Computed values

NaZn4Sb3 (R-3m) was studied in r2SCAN meta-GGA, where its density equals 5.48 g/cm³, its energy of cohesion equals 2.00 eV atom⁻¹ and its density of states at the Fermi level equals 0.12 per eV per atom.
BaCoN (P63/mmc) was studied in r²SCAN+rVV10, where its max. atomic moment equals 1.34 μB, its magnetization equals 0.00 T and its energetic preference for ferromagnetism over the lowest-lying alternative ordering equals -329 meV per magnetic atom.
Within r²SCAN+U+rVV10, rhombohedral LaFeO3 (R-3c, No. 167) is found to have a max. atomic moment of 3.91 μB, a magnetization of 0.00 T and an energetic preference for ferromagnetism over the lowest-lying alternative ordering of -259 meV per magnetic atom. In the lab, LaFeO3 (Pnma) shows an ordered moment of 4.4 μB (for Fe, 110 K, neutron powder diffraction). In the lab, LaFeO3 (orthoferrite (perovskite), Pnma) shows a saturation magnetisation of 0.00829 T (298 K, weak net moment of canted antiferromagnet).
rhombohedral Na3Cr4F12 (R-3, No. 148) was studied in r²SCAN+U, where its magnetic moment per atom equals 0.8 μ_B/atom.
PbMg2Se3 (P-3m1) was studied in r²SCAN+rVV10, where its E_f equals -1.2 eV atom⁻¹.
Within r2SCAN meta-GGA, monoclinic AgTe3 (P2_1/c, No. 14) is found to have a density of 5.86 g/cm³ and an energy of cohesion of 2.40 eV atom⁻¹.
Li2SiF6 (P312) was studied in HSE06 hybrid DFT, where its magnetic moment per atom equals 0.0 μ_B/atom.
rhombohedral SrPbTi2O6 (R3, No. 146) was studied in r2SCAN meta-GGA, where its density equals 6.60 g/cm³, its formation energy with respect to competing phases equals 9 meV/atom and its energy of cohesion equals 6.09 eV atom⁻¹.
cubic Li6BeMoO6F2 (Fm-3m, No. 225) was studied in HSE06 hybrid DFT, where its theoretical band gap E_g equals 3.7 eV.
Mg3ZnS4 (Pmn21) was studied in r²SCANh, where its theoretical smallest direct gap equals 4.38 eV, its density equals 2.53 g/cm³ and its formation energy with respect to competing phases equals 26 meV/atom.
monoclinic C2NS2Cl3 (P2_1/m, No. 11) was studied in r²SCAN+rVV10, where its magnetic moment per atom equals 0.0 μ_B/atom.
tetragonal La4Ag6O4Se5 (I4/mmm, No. 139) was studied in DFT (PBE), where its volume equals 21 Å³ per atom.
tetragonal LaY2MnO (P4/mmm, No. 123) was studied in r2SCAN meta-GGA, where its E_f equals -1.2 eV atom⁻¹.
Within r²SCAN+U, hexagonal MgNiO3 (P6_322, No. 182) is found to have a density of 4.40 g/cm³.
Within r2SCAN meta-GGA, ZnAl3TiN5 (P63mc) is found to have a volume of 10 Å³ per atom.
LaSbO3 (P21/c) was studied in r2SCAN meta-GGA, where its E_f equals -2.6 eV atom⁻¹.
Within r2SCAN meta-GGA, hexagonal LiGdSi (P-62m, No. 189) is found to have a density of 5.15 g/cm³, a formation energy with respect to competing phases of -46 meV/atom, an energy of cohesion of 4.04 eV atom⁻¹ and a density of states at the Fermi level of 0.06 per eV per atom.
Within r²SCAN+U, rhombohedral Lu2NiTiO6 (R3, No. 146) is found to have a volume of 12 Å³ per atom.
Within HSE06 hybrid DFT, tetragonal Cs2Au4SbP (I-4m2, No. 119) is found to have a theoretical smallest direct gap of 1.89 eV, a density of 6.46 g/cm³ and a formation energy with respect to competing phases of -53 meV/atom.
Within HSE06 hybrid DFT, hexagonal NiSe (P63/mmc) is found to have a theoretical band gap E_g of 1.2 eV.
Within r2SCAN meta-GGA, TlNi2Se2 (I4/mmm) is found to have a maximum spin polarization of the current over all directions of 0.0 %, a max. AM spin splitting of 0.00 eV and an avg. altermagnetic splitting ΔE_avg of 0.000 eV.
Within optB86b-vdW, rhombohedral CaCO3 (R32, No. 155) is found to have a density of 2.67 g/cm³ and a formation energy with respect to competing phases of 24 meV/atom. Experiment gives CaCO3 (hexagonal) a density of 2.71 g/cm³ (single crystal).
Cs5K5Te2Se3 (R3m) was studied in DFT (PBE), where its E_f equals -1.0 eV atom⁻¹.
Within DD-r²SCANH, monoclinic NaSO3F·H2O (Cc, No. 9) is found to have a theoretical band gap E_g of 10.8 eV.